rhombohedral Hf3Zr2Hg2C2N2 [#166] | GGA-PBEsol | volume 14.6 Å³ per atom
orthorhombic Mg4NbRh4Ga [#38] | r²SCAN | shear modulus 58 GPa | Young's modulus 147 GPa
Rb2CuAl4Si2 [I4/mmm] | r²SCAN+rVV10 | formation energy -0.14 eV per atom
LiZnSnSbO6 [Pnn2] | r²SCAN+rVV10, averaged at 300 K | mean hole mass 7.03 mₑ
orthorhombic FeC3 [#71] | a learned potential, on slabs that it relaxed and DFT didn't | mean surface energy of the equilibrium shape, from slabs that a learned potential relaxed and DFT didn't 1.78 J/m² | share of the equilibrium shape on its main form of face, from slabs that a learned potential relaxed and DFT didn't 35 % | flatness of the equilibrium shape, from slabs that a learned potential relaxed and DFT didn't 2.43 | elongation of the equilibrium shape, from slabs that a learned potential relaxed and DFT didn't 1.68 | sphericity of the equilibrium shape, from slabs that a learned potential relaxed and DFT didn't 0.74
Ba3SnMo4O16 [C2] | r²SCAN | magnetic moment 0.00 μB per atom
Cs10Ag5MnTa4Te20 [C2/c], neutral Ag vacancy, Ag-rich | r²SCAN+rVV10 | formation energy 1.17 eV
orthorhombic TiO2 [#60] | r²SCAN | volume 10.4 Å³ per atom; vs observed: TiO2 (P42/mnm): volume = 10.41 Å³/atom (diffraction)
rhombohedral Li6Ag3Ta15O44 [#148] | r²SCAN | volume 12.0 Å³ per atom
triclinic (AsH3)(H2S)3(As4S4)4 [#1] | r²SCAN+rVV10 | density 3.14 g/cm³ | energy above competing phases 22 meV/atom | cohesive energy 3.06 eV/atom
cubic Ni16SnSi7O32 [#215] | r²SCAN+U | volume 9.6 Å³ per atom
Nb4N5 [I4/m], dilute Cu solute | r²SCAN | heat of solution of Cu 1.28 eV | heat of solution of Cu at saturation 1.28 eV | change of volume by one atom of Cu 0.5 Å³ | excess of the heat at saturation over that from the element 0.00 eV
cubic ZrZn4 [#225], interstitial hydrogen (H_{i}) | revTPSS | change of the cell's net moment with one H atom added 0.00 μB
trigonal Ca2Nd2Mn2O9 [#150] | HSE06 (remark: 4f moments left out; the magnetic order is undecided) | largest atomic moment 2.51 μB | magnetisation 0.12 T | lead of parallel spins over the best other order -2 meV per magnetic atom
orthorhombic MgZn4S5 [#44], ion: Mn2+ | r²SCAN+U, scaled to measurement | energy of Mn²⁺'s emission from r2SCAN+U 1.56 eV
tetragonal Cu15Zn8InGe8S32 [#81] | r²SCANh | formation energy -0.58 eV per atom
monoclinic Cs3Na2Ti8O18 [#12] | r²SCAN | shear modulus 25.9 GPa | Young's modulus 67.8 GPa
cubic antiperovskite Ni3CuN | r²SCAN | shear modulus 81 GPa | Young's modulus 216 GPa
monoclinic Co4Mn9O26 [#15] | r²SCAN+U+rVV10 | density 4.56 g/cm³ | energy above competing phases 125 meV/atom
tetragonal Mg2RhCuSb2 [#115] | r²SCAN | shear modulus 42 GPa | Young's modulus 110 GPa
La3BiO [Pm-3m] | r²SCAN+rVV10 | bulk modulus 78 GPa
rhombohedral KAlO2 [#166] | r²SCAN | volume 11.1 Å³ per atom; vs observed: KAlO2 (Pbca): volume = 14.35 Å³/atom (300 K, diffraction)
Na26ScNb7O32 [P1] | r²SCAN | formation energy -2.35 eV per atom
triclinic Rh2Ge3Te3 [#1], (100) slab | r²SCAN+rVV10 (remark: may be polar) | surface energy 0.89 J/m²
triclinic Lu27In7ZrN35H [#1] | r²SCAN | magnetic moment 0.00 μB per atom
rhombohedral CuZr2(AsO4)3 [#167] | HSE06 | calculated least direct gap 3.42 eV
Pr2O2Te [I4/mmm] | r²SCAN | formation energy -3.14 eV per atom
MoFeSi [F-43m], (100) surface, no spin | r²SCAN | surface energy 3.30 J/m²
monoclinic Y2MgBe2Si2O10 [#14] | HSE06 | calculated band gap 6.75 eV
tetragonal TlAg16Al7B8Se32 [#81] | r²SCANh | calculated band gap with spin-orbit coupling 1.93 eV | density 5.58 g/cm³ | energy above competing phases 35 meV/atom
Ti11Pt3B12C4 [P-3m1] | r²SCAN | calculated band gap 0.00 eV
tetragonal BaCa3Cu4N4 [#111] | HSE06 | calculated least direct gap 0.90 eV | calculated band gap with spin-orbit coupling 0.89 eV